Simulation summary

[GGA-PBEsol] orthorhombic WVC (Pmn21, no. 31), uniaxial [100] strain of -1.6%: density of states within about 0.2 eV of the Fermi energy = 0.516 states/eV per atom, elastic strain energy = 3.905 meV atom⁻¹, applied uniaxial stress (σ > 0 for tension) = -6.741 GPa
[GGA-PBEsol] rhombohedral Si5C3Ge2 (R3m, no. 160), at 1.5 GPa: density of states within about 0.2 eV of the Fermi energy = 0.223 states/eV per atom
[GGA-PBEsol] PbGeS2Se2, two-dimensional structure, in the unit cell of SnGeS2Se2: density of states within about 0.2 eV of the Fermi energy = 0.331 states/eV per atom
[LDA] SmRh2InBi (I4mm): density of states within about 0.2 eV of the Fermi energy = 2.588 states/eV per atom, spin polarisation in the vicinity of the Fermi level = 81.24 %, max. atomic spin moment ms = 5.661 Bohr magnetons
[GGA-PBE] hexagonal MnTe (P63/mmc, no. 194), at 2 GPa (remark: doubtful): density of states within about 0.2 eV of the Fermi energy = 0.438 states/eV per atom
[PBE+D3(BJ)] SrMg (Pm-3m): density of states within about 0.2 eV of the Fermi energy = 0.869 states/eV per atom, mean magnitude of the group velocity on the Fermi surface = 4.707 10⁵ m/s
[GGA-PBE] orthorhombic ordered Hf0.5Ti0.5N (Pmmn, no. 59), biaxially strained by +1.5% in the (001) plane: density of states within about 0.2 eV of the Fermi energy = 0.374 states/eV per atom
[GGA-PBE] PtAuCuAl (Pmmm), at 9 GPa: density of states within about 0.2 eV of the Fermi energy = 0.345 states/eV per atom
[MS2] monoclinic NiPt2CoSi4 (Pm, no. 6): density of states within about 0.2 eV of the Fermi energy = 0.289 states/eV per atom
[r²SCAN] TiIr2PtSi4 (Pm), -3% uniaxial strain along [010], other dimensions held: density of states within about 0.2 eV of the Fermi energy = 0.444 states/eV per atom, elastic strain energy = 11.82 meV atom⁻¹, applied uniaxial stress (σ > 0 for tension) = -8.273 GPa
[vdW-DF2] monoclinic PtNbSe2Te2 (P2/m, no. 10): density of states within about 0.2 eV of the Fermi energy = 0.744 states/eV per atom
[GGA-PBEsol] orthorhombic ordered Nb0.5Ta0.5Si (Pmm2, no. 25): density of states within about 0.2 eV of the Fermi energy = 0.383 states/eV per atom, mean magnitude of the group velocity on the Fermi surface = 6.819 10⁵ m/s
[r²SCAN] Be5Zn (P6/mmm): density of states within about 0.2 eV of the Fermi energy = 0.184 states/eV per atom
[GGA-PBE] monoclinic In2CuAgNi4 (Pm, no. 6): density of states within about 0.2 eV of the Fermi energy = 0.578 states/eV per atom
[GGA-PBEsol] cubic TlAgLu2 (Fm-3m, no. 225), at 4.5 GPa: density of states within about 0.2 eV of the Fermi energy = 0.734 states/eV per atom, mean magnitude of the group velocity on the Fermi surface = 2.885 10⁵ m/s
[GGA-PBEsol] hexagonal Mg3Sr (P63/mmc, no. 194), biaxially strained by +1.5% in the (0001) plane: density of states within about 0.2 eV of the Fermi energy = 0.697 states/eV per atom, average in-plane stress (tensile positive) = 0.731 GPa
[LDA] rhombohedral AlInPSb (R3m, no. 160): density of states within about 0.2 eV of the Fermi energy = 0.072 states/eV per atom
[PBE+D3(BJ)] P (Cmce): density of states within about 0.2 eV of the Fermi energy = 0.043 states/eV per atom
[PW91] YPd2B2C (I4/mmm), on the lattice of YNi2B2C: density of states within about 0.2 eV of the Fermi energy = 0.367 states/eV per atom
[GGA-PBE] trigonal Ga2InAgC2 (P-3m1, no. 164), at 3 GPa: density of states within about 0.2 eV of the Fermi energy = 0.214 states/eV per atom
[r²SCAN] cubic HgCuPt2 (Fm-3m, no. 225): density of states within about 0.2 eV of the Fermi energy = 0.235 states/eV per atom, mean magnitude of the group velocity on the Fermi surface = 8.349 10⁵ m/s
[revPBE] CrCoS2Br2, two-dimensional structure, both in-plane lattice constants changed by +1% (remark: doubtful): density of states within about 0.2 eV of the Fermi energy = 0.204 states/eV per atom, spin polarisation in the vicinity of the Fermi level = 43.97 %
[optB88-vdW] 1T-NbSe2 (P-3m1, no. 164), biaxially strained by -3% in the (0001) plane: density of states within about 0.2 eV of the Fermi energy = 0.558 states/eV per atom, mean magnitude of the group velocity on the Fermi surface = 5.037 10⁵ m/s, elastic strain energy = 20.18 meV atom⁻¹, average in-plane stress (tensile positive) = -5.092 GPa
[GGA-PBE] ZrTiGe2 (P-6m2), started as P-6m2: density of states within about 0.2 eV of the Fermi energy = 0.230 states/eV per atom, mean magnitude of the group velocity on the Fermi surface = 3.706 10⁵ m/s
[GGA-PBEsol] monoclinic CuCo3 (C2/m, no. 12): density of states within about 0.2 eV of the Fermi energy = 1.051 states/eV per atom, mean magnitude of the group velocity on the Fermi surface = 2.735 10⁵ m/s, spin polarisation in the vicinity of the Fermi level = -69.16 %, max. atomic spin moment ms = 1.656 Bohr magnetons
[r2SCAN+rVV10] hexagonal MoTiTe4 (P-6m2, no. 187), in the unit cell of WMoTe4: density of states within about 0.2 eV of the Fermi energy = 0.297 states/eV per atom
[PBE+D3(BJ)] orthorhombic Se (Pbam, no. 55): density of states within about 0.2 eV of the Fermi energy = 0.471 states/eV per atom, mean magnitude of the group velocity on the Fermi surface = 10.27 10⁵ m/s, energy difference ΔE with respect to the P3221 phase = 98.91 meV atom⁻¹
[GGA-PBEsol] δ-ZrH2 (remark: doubtful: the average over energy may be far from the value at the Fermi level itself, and can even change the other way): density of states within about 0.2 eV of the Fermi energy = 0.458 states/eV per atom
[r²SCAN] L12 Al3Y: density of states within about 0.2 eV of the Fermi energy = 0.286 states/eV per atom, mean magnitude of the group velocity on the Fermi surface = 8.554 10⁵ m/s
[LDA] trigonal Pb5SiC2 (P3m1, no. 156): density of states within about 0.2 eV of the Fermi energy = 0.467 states/eV per atom
[r²SCAN] Ta2PdS4Se2, two-dimensional structure: density of states within about 0.2 eV of the Fermi energy = 0.140 states/eV per atom
[GGA-PBE] tetragonal SnMn3 (I4/mmm, no. 139), biaxially strained by +1.2% in the (001) plane: density of states within about 0.2 eV of the Fermi energy = 0.599 states/eV per atom, mean magnitude of the group velocity on the Fermi surface = 2.699 10⁵ m/s, spin polarisation in the vicinity of the Fermi level = -67.08 %, max. atomic spin moment ms = 3.149 Bohr magnetons; vs experimental value: unstrained SnMn3 (hexagonal, AB-stacked breathing kagome, P63/mmc): ordered moment = 3 μB (for Mn, neutron diffraction)